Compound & Space group & System & measured & Method & Result \\
\hline
RbAgF2 & Cmcm & - & - & r2SCAN's bands and phonons, by Fröhlich's formula & larger of the electron and hole Fröhlich coupling constants, using r2SCAN phonons 5.4 \\
SmFeN2 & #123 & - & - & r2SCAN & heat of formation -1.0 eV per atom \\
HfTiO4 & P2/c & - & - & PBE & net magnetic moment μ 0.0 μB per atom \\
Mn2FeB2 & #127 & - & - & r2SCAN & volumetric mass density 6.97 g/cm3; E_compound − E_competing phases 37 meV per atom; energy of cohesion 5.04 eV per atom; D(E_F) 0.52 per eV per atom \\
YCo & #221 & - & - & r2SCAN & heat of formation -0.1 eV per atom \\
TlSn2IrS6 & #148 & - & - & r2SCAN+rVV10 & net magnetic moment μ 0.0 μB per atom \\
Li4SeO5 & C2/c & - & - & HSE06 & heat of formation -1.6 eV per atom \\
LiMo2S4F & #166 & - & - & r2SCAN & volumetric mass density 4.20 g/cm3; E_compound − E_competing phases 28 meV per atom; energy of cohesion 4.69 eV per atom \\
ScO2H & R-3m & - & - & PBE & computed electronic band gap 4.0 eV \\
potassium hexafluoroniobate & #163 & - & - & HSE06 & computed direct band gap 7.76 eV \\
double perovskite Cs2NaScF6 & - & - & - & HSE06 & net magnetic moment μ 0.0 μB per atom \\
BiRuI & #11 & - & - & r2SCAN & volume 28 A^3/atom \\
lanthanum copper oxyselenide & #129 & - & band gap 2.8 eV (powder, diffuse reflectance absorption edge) & PBE & computed electronic band gap 1.5 eV \\
Ba5Ti3O11 & #44 & - & - & HSE06 & computed direct band gap 3.73 eV \\
Ni2Au7P & #187 & NSP calculation & - & r2SCAN & heat of formation -0.1 eV per atom \\
Li2Mg4Ni9P3 & #164 & - & - & r2SCAN & heat of formation -0.5 eV per atom \\